Simulation summary

[PBEsol0] ordered Zr0.5Ti0.5O2 (Pmmn): calculated min. direct gap = 4.502 eV; vs experimental value: Zr0.5Ti0.5O2 (alloy, Pbcn): band gap = 3.65 eV (diffuse reflectance at room temperature)
[PBE] HfO8Ti2V (Pmmm), uniaxial strain ε = +1% along [001]: longest O–neighbour distance in the first coordination sphere = 2.093 Å, avg. transverse strain εT = -0.130 %
[r²SCAN] ordered Zr0.5Ti0.5AsBr, 2D sheet (remark: doubtful): DOS near EF (about ±0.2 eV) = 0.320 states/eV per atom
[r2SCAN+rVV10] GaGe2ScTe5 (P3m1) (remark: doubtful: it includes the strain energy of another functional's geometry): enthalpy of formation = -0.45 eV/atom
[RPBE] NiSi (F-43m) (remark: doubtful: it includes the strain energy of another functional's geometry): enthalpy of formation = 0.32 eV/atom; vs experimental value: NiSi (Pnma): formation enthalpy = -20.5 kcal/mol (298 K, listed as formation energy)
[optB88-vdW] Ge2MgO5Sn (P3m1): DOS near EF (about ±0.2 eV) = 0.089 states/eV per atom
[rev-vdW-DF2] plumbous oxide (PbO), 2D sheet, +2% uniaxial strain along the shortest lattice vector, other dimensions fixed (remark: without LO-TO splitting): highest Γ-point phonon frequency = 491 cm^-1
[rev-vdW-DF2] As4HfIr3Rh3 (Amm2), +1% (100) biaxial strain: DOS near EF (about ±0.4 eV) = 0.511 states/eV per atom, energy relative to the unstrained structure = 1.526 meV/atom, average in-plane normal stress (+ tensile, − compressive) = 1.494 GPa
[MACE-MPA-0 (machine-learned potential)] cobalt monosilicide (CoSi) (Fm-3m): total energy with respect to the P213 structure = 733.7 meV/atom
[HSE06] ordered BeTe0.5S0.5 (P-4m2): calculated min. direct gap = 2.421 eV
[PBEsol] ordered Zr0.25Ti0.75Si2 (C222), uniaxial strain ε = -2% along [100]: longest Si–neighbour distance in the first coordination sphere = 3.262 Å, avg. transverse strain εT = 0.149 %
[PBE] ordered In1.5Ga1.5N2As (P3m1), +1% (10-10) biaxial strain: DOS near EF (about ±0.4 eV) = 0.086 states/eV per atom, energy relative to the unstrained structure = 1.864 meV/atom, average in-plane normal stress (+ tensile, − compressive) = 1.734 GPa